Simulation summary

Crystal  Symmetry  Case  Functional  Remark  Result  measured
Al1 Pt1 Sr2 (11-20) surface  No. 160  t_film = 10.8 Å  PBEsol  -  D(E) averaged from about 0.2 eV below to about 0.2 eV above EF 0.828 states/eV per atom  -
Ir1 Ni4 Pd3 Si8  No. 8  H_{i} (q = 0), 32-atom supercell  HSE06  -  D(E) averaged from about 0.4 eV below to about 0.4 eV above EF 0.220 states/eV per atom  -
Cr1 F6 Sr1 (11-20) surface  No. 166  t_film = 10.7 Å  PBEsol  -  γ_surf 0.16 J m⁻²  -
HfSn3S3Se5  P3m1  Bi substituting for Sn (site 1 of 3), 1 in 9  r²SCAN+D3(BJ)  -  calculated highest occupied to lowest unoccupied eigenvalue gap 0.000 eV  -
Ir3RhSi4  Pm  -  MS-B86bl  -  D(E) averaged from about 0.4 eV below to about 0.4 eV above EF 0.369 states/eV per atom  -
TiFePt14  P4/mmm  neutral Pt vacancy (site 5 of 5), 32-atom cell  PBEsol  -  D(E) averaged from about 0.4 eV below to about 0.4 eV above EF 1.034 states/eV per atom; spin polarization near EF -1.59 %; net spin magnetisation per cell 8.574 μ_B; largest atomic spin magnetic moment 3.268 μ_B  -
Cu4 Ga6 La1  No. 187  V_{Ga} (q = 0) (12-fold site), 33-atom host supercell, chemical potentials taken from the elemental phases  r²SCAN+D4  -  formation energy 0.73 eV  -
Co2 Ir1  No. 12  -  PBEsol+DMFT  -  calculated band-gap energy 0.00 eV  -
kotulskite (PdTe)  No. 194  Se_{Pd}, 1-in-16 replacement  r²SCAN-L  doubtful: it includes the strain energy of another functional's geometry  substitution energy 1.63 eV  -
As1 I6 Li2 Tl1  No. 148  -  r2SCAN  -  formation enthalpy -0.91 eV per atom  -
Ni6BSi2  P31m  neutral Ni vacancy (13-fold site), 27-atom cell  HSE12  -  D(E) averaged from about 0.4 eV below to about 0.4 eV above EF 0.250 states/eV per atom  -
Co3 Ni2 Pt1  -  film with its surfaces parallel to the (100) planes, ≈11-Å-thick layer with the outermost Ni substituted by Fe, indices in the ordered crystal's lattice basis  r2SCAN  -  work function 4.23 eV  -
Bi2Se3O10  C2/c  As substituting for O (site 4 of 5), 1 in 20  LDA  doubtful  calculated widest band gap in the vicinity of the Fermi level 0.968 eV  -
Ge2 Ir1 Mo2 Ni1 (001) surface  No. 115  t_film = 12.6 Å  r²SCAN+rVV10  -  γ_surf 1.74 J m⁻²  -
Ag3 Ba2 Ga4 Pd1  No. 115  -  r²SCAN+SOC  -  D(E) averaged from about 0.4 eV below to about 0.4 eV above EF 0.537 states/eV per atom  -
HfZr4TiN6  P3m1  O substituting for N (site 1 of 6), 1 in 18  r²SCAN+rVV10  -  D(E) averaged from about 0.4 eV below to about 0.4 eV above EF 0.333 states/eV per atom  -
Zr5Ge4  P63/mcm  neutral H interstitial, 36-atom cell, Zr-rich  PBEsol  -  formation energy -0.13 eV  -
β-MgMoO4  No. 12  Hf_{Mo} (site 1 of 2), 1-in-4 replacement  sX-LDA  doubtful  calculated widest band gap in the vicinity of the Fermi level 1.817 eV  undoped MgMoO4 (C2/m): band gap = 4.97 eV (single crystal, optical absorption edge)
Cs1 K2 Li3 O12 Se3  No. 44  -  HSE06  -  electron effective mass 0.59 m_0  -
B2 Fe2 Gd1  No. 139  -  PET-OMat-S (machine-learned potential)  -  average volume per atom 12.5 A^3/atom  -
Ca1 Sb1 Sn2  No. 123  O_{i} (q = 0), 32-atom host supercell, chemical potentials taken from the elemental phases  r2SCAN  -  formation energy -2.23 eV  -
Mo2 Se5 Ta2 Te3  No. 1  -  TM  -  D(E) averaged from about 0.4 eV below to about 0.4 eV above EF 0.400 states/eV per atom  -
trilayer nickelate La4Ni3O8  -  Cu_{Ni} (site 2 of 2), 1-in-6 replacement  r2SCAN  -  D(E) averaged from about 0.4 eV below to about 0.4 eV above EF 0.107 states/eV per atom; spin polarization near EF 11.69 %; net spin magnetisation per cell 2.999 μ_B; largest atomic spin magnetic moment 0.796 μ_B  -
Hf3 S7 Se1 Ta1  No. 156  Cl_{S} (site 4 of 7), 1-in-28 replacement  r2SCAN  doubtful: it includes the strain energy of another functional's geometry  substitution energy -0.80 eV  -
C2 Ga1 Mn4 Zn1  No. 187  V_{Ga} (q = 0), 32-atom supercell  r²SCAN+rVV10  -  D(E) averaged from about 0.4 eV below to about 0.4 eV above EF 0.417 states/eV per atom; spin polarization near EF -29.08 %; net spin magnetisation per cell 38.62 μ_B; largest atomic spin magnetic moment 2.558 μ_B  -
TiNb2Ge6  C222  Sn substituting for Ge (next to 5 Ge, 2 Nb and 3 Ti), 1 in 24  PBEsol  -  D(E) averaged from about 0.4 eV below to about 0.4 eV above EF 0.337 states/eV per atom  -
Ga2 La1 Ni1 Ru1  No. 129  -  r2SCAN  -  D(E) averaged from about 0.2 eV below to about 0.2 eV above EF 0.708 states/eV per atom  -
Ag1 Au2 Ca4 Pd1  No. 166  -  r2SCAN  -  D(E) averaged from about 0.4 eV below to about 0.4 eV above EF 0.530 states/eV per atom  -
Cr9 Ta4  No. 166  -  r2SCAN  -  D(E) averaged from about 0.4 eV below to about 0.4 eV above EF 0.806 states/eV per atom  -
ZnCdW2Se8  P2  -  revTPSS  doubtful: it includes the strain energy of another functional's geometry  energy relative to the composition-weighted average of ZnWSe4 and CdWSe4 in their Pnc2 forms 3.845 meV atom⁻¹  -
RbAmCO5  P63/mmc  Hf substituting for Am, 1 in 6  HSE06  doubtful: the cell isn't fully relaxed  D(E) averaged from about 0.4 eV below to about 0.4 eV above EF 0.016 states/eV per atom; net spin magnetisation per cell 19 μ_B; largest atomic spin magnetic moment 3.354 μ_B  -
Cl1 O3 Sc1 Sr2  No. 129  -  HSE06  -  calculated widest band gap in the vicinity of the Fermi level 5.468 eV; calculated highest occupied to lowest unoccupied eigenvalue gap 5.468 eV  -